Calculated properties

rhombohedral antimony triiodide in R3̄ (geometry optimized at the r²SCAN+rVV10 level) was studied in RPA, where its E_coh equals 1.90 eV per atom. In the lab, it shows a cohesive energy of 1.73 eV per atom (heats of formation). Within vdW-DF2, Pd in Fm-3m is found to have a magnetic moment per atom of 0.34 Bohr magnetons per atom. Within rVV10, marcasite-type ruthenium diantimonide is found to have a cell length a of 6.078 angstrom, a cell length b of 6.832 angstrom and a lattice constant c of 3.270 angstrom. Measurements on RuSb2 (Pnnm) find a = 5.951, b = 6.674, c = 3.179 Å (diffraction, on the paper's own axes). GdCOB in Cm was studied in BLYP, where its G (polycrystalline average) equals 42.5 GPa, its aggregate Young's modulus equals 111 GPa, its isotropic transverse contraction ratio equals 0.301, its elastic stiffness c11 equals 156 GPa, its elastic stiffness c12 equals 57.5 GPa and its elastic stiffness c13 equals 67.9 GPa. Within B3LYP, rock-salt CsH in Fm-3m is found to have a computed band gap of 3.80 eV. Experiment gives it a band gap of 4.4 eV (at zero pressure). Within BLYP, perovskite europium manganite is found to have a formation enthalpy of -2.50 eV per atom. zircon-type scandium phosphate in I4₁/amd was studied in LAK, where its volume equals 10.6 Å³/atom. Measurements on it find a volume of 10.50 Å³/atom (diffraction). Within rVV10, zinc-blende ZnS is found to have a cell length a of 5.458 angstrom. In experiments on it, a = 5.405 Å (zincblende).